With DFT-LDA, we obtain for FeAl in Pm-3m (at 5 GPa) a calculated E_g of 0.00 eV. Experiment gives FeAl (Pm-3m) at ambient pressure a band gap of 0 eV (metallic, no gap).

Calculations on SrHfP6 in Cm with GGA-PBE yield a crystallographic density D_x of 4.645 g/cm3, a mean NN distance of 2.353 Å, an a-axis length of 9.147 Å, a unit-cell parameter b of 7.574 Å, a c lattice constant of 4.950 Å and a β angle of the conventional unit cell of 109.6 °.

With PET-OMAD-S (machine-learned potential), we obtain for fluorite-type PtAl2 a Voigt–Reuss–Hill shear modulus of 45.35 GPa, a Hill Young's modulus E_H of 122.2 GPa, a stiffness matrix element C11 of 181.5 GPa, a stiffness matrix element C12 of 108.9 GPa, a stiffness matrix element C44 of 52.62 GPa and an isotropic Poisson ratio (VRH) of 0.347.

Calculations on rutile (TiO2) (biaxial ε_∥ = -1%, (001) plane) with r²SCAN yield a strain energy E_s of 2.549 meV per atom and a mean in-plane stress σ_∥ (positive = tensile) of -3.985 GPa.

With GGA-PBEsol, we obtain for Ba2SmPaO6 in Fm-3m an a-axis length of 8.824 Å, a crystallographic density D_x of 7.270 g/cm3 and a mean NN distance of 2.356 Å. When it is measured, a = 8.792 Å (X-ray powder camera).

Calculations on Tl3VSe4 in I-43m with GGA-PBEsol (remark: without LO-TO splitting) yield a highest Γ-point phonon frequency of 374 cm⁻¹. Measurements on Tl3VSe4 (I-43m) find a highest zone-centre phonon of 366 cm⁻¹ (at 300 K, by Raman spectroscopy).

Calculations on SrZrO3 in Pm-3m (at 12 GPa) with GGA-PBE yield a calculated direct gap E_g,dir of 3.688 eV.

With GGA-PBEsol, we obtain for cubic CaZrO3 in Pm-3m (at 2.5 GPa) a B_0 of 177 GPa. When CaZrO3 (GdFeO3-type perovskite, Pnma) is measured, the bulk modulus is 154 GPa (isothermal, from high-pressure compression).